At the HSE06 level, CsAgS<sub>3</sub> (cesium silver sulfide) [C2/c, #15] (-1% biaxial strain parallel to (001)) shows a volume of 30.4 Å³ per atom.
In experiments on GaSe (P63/mmc), the smallest direct gap is 1.97 eV (powder, diffuse reflectance). At the r²SCAN level, 2H β-GaSe shows a calculated smallest direct gap of 1.478 eV.
At the PBEsol level, WVSi<sub>4</sub>C<sub>6</sub> [P3m1, #156] shows a volume of 10.9 Å³ per atom.
According to LMBJ, Mg<sub>3</sub>Sc<sub>2</sub>O<sub>6</sub> (magnesium scandium oxide) [R3m, #160] has a hole mass (harmonic mean over directions) of 1.886 m_e.
At the HSE06 level, TaCo2 [Fd-3m] (-3% uniaxial strain along [111]) shows a calculated band gap of 0.00 eV.
At the r²SCAN level, TaSbRh<sub>6</sub> [P4/mmm, #123] (uniaxial strain ∥ [110]: -3.6%, transverse dimensions constant) (remark: doubtful) shows an energy relative to the unstrained cell of 30.72 meV/atom.
At the MACE-MPA-0 (machine-learned potential) level, AgCdSbS<sub>4</sub> [C2, #5] (C2-type ordering) (remark: doubtful: it relaxed to a cell whose proportions differ from the given one's by over 8%) shows a formation energy of -0.07 eV per atom.
According to HSE06, Na2InBO4 [I-4] has a lowest optical phonon at the zone centre (negative if imaginary) of 128.8 cm⁻¹.